Computed values

[GW (G0W0@PBE)] wurtzite GaP [P63mc]: calculated direct band gap = 2.025 eV [lab value: GaP (wurtzite, P63mc): band gap 2.13 eV (nanostructure, 4 K)]